First-principles data

* Tl3PS4 (space group Pnma), on the r2SCAN+rVV10 structure: HSE06 calculated E<sub>gap</sub> 2.63 eV [measured: band gap = 2.2 eV (from P K emission and absorption edges, error 0.3 eV, X-ray emission and absorption)]
* B1 AgBr: HSEsol average volume per atom 23.3 Å³/atom [measured: volume = 24.07 Å³/atom (diffraction)]
* InLa<sub>4</sub>SbS<sub>9</sub> (space group P4<sub>1</sub>2<sub>1</sub>2): PBE0 calculated lowest direct bandgap 3.91 eV [measured: optical gap = 2.07 eV]
* MnSiO<sub>3</sub> clinopyroxene: r2SCAN+D4 average volume per atom 11.3 Å³/atom [measured: volume = 11.39 Å³/atom (diffraction)]
* hexagonal Na<sub>3</sub>Sb: r2SCAN average volume per atom 29.1 Å³/atom [measured: volume = 29.48 Å³/atom (diffraction)]
* Ruddlesden–Popper Ti<sub>2</sub>Sr<sub>3</sub>O<sub>7</sub>: r2SCAN0 average volume per atom 12.7 Å³/atom [measured: volume = 12.92 Å³/atom (diffraction)]
* sulvanite Cu3NbS4 (space group P-43m): PBEsol average volume per atom 19.9 Å³/atom [measured: volume = 20.80 Å³/atom (294 K, diffraction)]
* Li(H2SeO3)(HSeO3) (space group Pc): HSEsol enthalpy of formation -1.12 eV atom⁻¹ [measured: formation enthalpy = -1371.7 kJ/mol (single crystal, 298.15 K, solution calorimetry)]